{"formula": "AgCdCuGeTe4", "sg": "I-4, no. 82", "xc": "HISS", "cell volume per atom [Å3/atom]": 30}
{"formula": "CuNi2Y2", "sg": "Immm, no. 71", "xc": "DFT-r2SCAN", "cell volume per atom [Å3/atom]": 18}
{"formula": "GaIn3S2Se2", "sg": "R3m, no. 160", "xc": "PET-OMat-S+D3(BJ) (machine-learned potential)", "cell volume per atom [Å3/atom]": 26}
{"formula": "L12 AgPt3", "case": "ε_[110] = +1%, uniaxial", "xc": "PET-OMat-S (machine-learned potential)", "cell volume per atom [Å3/atom]": 16, "experiment": "unstrained AgPt3 (Pm-3m): volume = 14.83 Å³/atom (diffraction)"}
{"formula": "LaNaS4Sr2", "sg": "P2/m, no. 10", "xc": "PET-OMAD-S (machine-learned potential)", "cell volume per atom [Å3/atom]": 26}
{"formula": "Au3Zn", "sg": "P4/mmm, no. 123", "xc": "PET-OMAD-S (machine-learned potential)", "cell volume per atom [Å3/atom]": 16, "experiment": "Au3Zn (Cmce): volume = 16.26 Å³/atom (diffraction)"}
{"formula": "Hf3InTi2", "sg": "Cmmm, no. 65", "case": "pressurized to 6 GPa", "xc": "DFT-PBEsol", "cell volume per atom [Å3/atom]": 19}
{"formula": "CGe2Mo2Sn", "sg": "I-4m2, no. 119", "xc": "DFT (LDA)", "cell volume per atom [Å3/atom]": 19}
{"formula": "Ge4S5Se3", "sg": "Pm, no. 6", "xc": "HSE06+D3(BJ)", "cell volume per atom [Å3/atom]": 20}
{"formula": "Al2AsIn2N3", "sg": "Pm, no. 6", "xc": "OFR2", "cell volume per atom [Å3/atom]": 15}
{"formula": "Al3CoIr2Ti3", "sg": "P-62m, no. 189", "xc": "BLYP", "cell volume per atom [Å3/atom]": 15}
{"formula": "In3Ni2", "sg": "P-3m1, no. 164", "xc": "DFT-PBEsol", "cell volume per atom [Å3/atom]": 17, "experiment": "volume = 17.65 Å³/atom (diffraction)"}
{"formula": "Ba2IrNZn", "sg": "P4/mmm, no. 123", "case": "ε_[110] = +1%, uniaxial", "xc": "DFT-HSE06", "cell volume per atom [Å3/atom]": 25}
{"formula": "WS", "sg": "P-6m2", "xc": "DFT (LDA)", "cell volume per atom [Å3/atom]": 14}
{"formula": "monoclinic CaGe2O5", "case": "ε_[010] = -2%, uniaxial", "xc": "PET-OMat-S (machine-learned potential)", "cell volume per atom [Å3/atom]": 12, "experiment": "unstrained CaGe2O5 (P1): volume = 11.28 Å³/atom (diffraction)"}
{"formula": "anatase (titanium(IV) oxide)", "case": "ε_[001] = +1.6%, uniaxial", "xc": "PET-OMAD-S (machine-learned potential)", "cell volume per atom [Å3/atom]": 11, "experiment": "unstrained TiO2 (I41/amd): volume = 12.01 Å³/atom (diffraction)"}